DFT results

At the DFT-PBE level, w-BN in P6<sub>3</sub>mc (remark: without LO-TO splitting) shows an ω<sub>max</sub>(Γ) of 1114 1/cm. Experiment gives BN (hexagonal, AA' stacking, P63/mmc) a highest zone-centre phonon of 1366 cm⁻¹ (Raman spectroscopy).

According to DFT-PBE, orthorhombic MgO<sub>4</sub>Zn<sub>3</sub> in Amm2 (+0.75% uniaxial strain along [001]) has a calculated energy gap of 1.2 eV. In the lab, MgO4Zn3 (alloy, P63mc) shows a band gap of 3.83 eV (film, optical absorption).

At the r2SCAN+D3(BJ) level, cubic O<sub>3</sub>SrTi (+4.5% biaxial strain in the (001) plane, other dimensions held) (remark: without LO-TO splitting) shows an ω<sub>max</sub>(Γ) of 491 1/cm. In experiments on unstrained O3SrTi (cubic perovskite, Pm-3m), the highest zone-centre phonon is 546.1 cm⁻¹ (single crystal, 300 K, FTIR reflectivity).

According to DFT (LDA), trigonal Mo<sub>2</sub>SSe<sub>2</sub>Te in P3m1 has a direction-averaged hole mass m<sub>h</sub> (harmonic mean) of 1.006 m0.

According to revTPSS, BiFe2AlO6 in R3 has a total magnetic moment per atom of 0.0 Bohr magnetons per atom.

According to SevenNet-l3i5 (machine-learned potential), tetragonal Al<sub>2</sub>As<sub>2</sub>GaSb in I-4m2 has a bulk modulus B<sub>0</sub> of 59 GPa.

According to DFT-r2SCAN, rock-salt LiCl in Fm-3m (+1% biaxial strain in the (001) plane) has an ε(0) of 13. In the lab, unstrained LiCl (Fm-3m) shows a static permittivity of 11.05 (static).

According to DFT (LDA), CsCl-type AlCo has a volume per atom of 11 Å^3/atom.